DFT results

Formula, Symmetry, System, Functional, Remark, Result, experiment
BaPbW2O8, "I-4, #82", -, PET-MAD-S 1.6 (machine-learned potential), -, shear modulus (Hill average) 15.95 GPa; Young's modulus (Hill average) 44.37 GPa; elastic constant C11 96.13 GPa; elastic constant C12 72.26 GPa; elastic constant C13 48.56 GPa; elastic constant C33 86.37 GPa, -
BiIr2NbS8, Pmn21, +2% biaxial strain in the (001) plane, PET-MAD-S 1.6+D3(BJ) (machine-learned potential), -, volume 21.0 Å³ per atom, -
beta-ZnPd, "P4/mmm, #123", -, r2SCAN, -, density of states within about 0.2 eV of the Fermi level 0.204 states/eV per atom; mean Fermi velocity 11.88 10⁵ m/s, -
zinc blende ZnS, "F-43m, #216", uniaxial strain ε = -1% along [111], PBEsol, -, volume 19.1 Å³ per atom, unstrained ZnS (F-43m): volume = 19.78 Å³/atom (diffraction)
Sr2TiRuO6, "I4/m, #87", -, PBEsol, doubtful, density of states within about 0.2 eV of the Fermi level 0.545 states/eV per atom, -
monoclinic HfO2, -, under an applied pressure of 9 GPa, GLLB-SC, -, mean electron effective mass 1.37 electron masses, -
ScInSe2Te, -, 2D slab, PBE, doubtful, electron affinity 5.39 eV, -
ScInN2, "P3m1, #156", -, PBEsol, -, static dielectric constant 13.0, -
HfTa, "P-3m1, #164", -, rSCAN, -, formation energy 0.26 eV per atom, -
KNaNb2O6, "R3, #146", -, SevenNet-0 (machine-learned potential), -, lowest optical phonon at the zone centre (negative if imaginary) 63.96 cm⁻¹, -
ZrTiN2, P-6m2, -, PBE, -, lattice constant a 3.076 Å; lattice constant c 5.313 Å; density 6.376 g/cm³; mean distance to the nearest neighbour 2.198 Å, -
SnSiGe2, "P3m1, #156", (0001) plane strained biaxially by -1.6%, PET-OMat-S (machine-learned potential), -, volume 25.2 Å³ per atom, -
Cd4SeSTe2, Pm, +1.2% biaxial strain in the (001) plane, Stillinger-Weber (force field), -, volume 30.4 Å³ per atom, -
CdCr2S4 thiospinel, -, ISPIN = 1, PBEsol, -, volume 17.5 Å³ per atom, CdCr2S4 (Fd-3m): volume = 19.05 Å³/atom (diffraction)
Pb5SeTe4, "I4/mmm, #139", -, PBE, -, lattice constant a 4.603 Å; lattice constant c 32.48 Å; density 7.843 g/cm³; mean distance to the nearest neighbour 3.206 Å; shortest distance from Pb to its first shell of neighbours 3.108 Å; longest distance from Pb to its first shell of neighbours 3.336 Å, -
CoNi3B2, Fmm2, -1% uniaxial strain along [001], PBEsol, -, net magnetic moment 0.12 μB per atom, -
Eu2HgBi, "Fm-3m, #225", -, LDA, -, mean Fermi velocity 4.816 10⁵ m/s; largest spin moment on one atom 7.185 μB, -
TiCo2Ga, "P4/mmm, #123", -, MACE-MPA-0 (machine-learned potential), -, shear modulus (Hill average) 73.84 GPa; Young's modulus (Hill average) 193.9 GPa; elastic constant C11 257.9 GPa; elastic constant C12 97.46 GPa; elastic constant C13 156.6 GPa; elastic constant C33 223.6 GPa, -
MgHf2O5, "Cmcm, #63", uniaxial strain ε = +1.5% along [001], mBJ, -, calculated smallest direct gap 6.786 eV, -
calcite LuBO3, "R-3c, #167", -, PBE, -, lowest optical phonon at the zone centre (negative if imaginary) 102.9 cm⁻¹; mean electronic relative permittivity 3.427; long-wavelength refractive index (mean over directions) 1.851; birefringence (extraordinary less ordinary index) -0.092, -
Mg3S2Se, "I4/mmm, #139", -, TPSS, -, calculated band gap 2.66 eV, -
SnSi3C4, "P-43m, #215", under an applied pressure of 12 GPa, PET-OMat-S (machine-learned potential), -, volume 11.1 Å³ per atom, -
rock salt ScSb, -, -, PET-MAD-S 1.6 (machine-learned potential), -, volume 25.6 Å³ per atom, volume = 24.87 Å³/atom (diffraction)
MoReS4, "P-6m2, #187", -, PBE+D3(BJ), -, density of states within about 0.2 eV of the Fermi level 0.561 states/eV per atom, -